Simulation summary

Compound & Symmetry & Case & Method & Average volume per atom [Å³ per atom] & measured \\
\hline
monoclinic Li2HgSnSeTe3 & Cm & - & r2SCAN & 31.2 & - \\
Sc3SeP2 & Immm & - & MACE-MPA-0 (machine-learned potential) & 19.2 & - \\
delta-TaNO & - & (001) biaxial strain, ε = +1.5% & BEEF-vdW & 13.6 & unstrained TaNO (P21/c): volume 10.76 Å³/atom (diffraction) \\
orthorhombic Si3CSn2 & Imm2 & - & HSE12 & 20.4 & - \\
trigonal In2AlP2As & P3m1 & (0001) biaxial strain, ε = -1.5% & TM & 23.9 & - \\
monoclinic Ba4AsSbBr2 & P2/m & - & r2SCAN & 40.9 & - \\
rhombohedral ordered Sn0.5GeSi1.5N4 & R-3m & - & PET-OMat-S+D3(BJ) (machine-learned potential) & 9.6 & - \\
Al4PAsSb2 & P-4m2 & - & HSE06 & 25.3 & - \\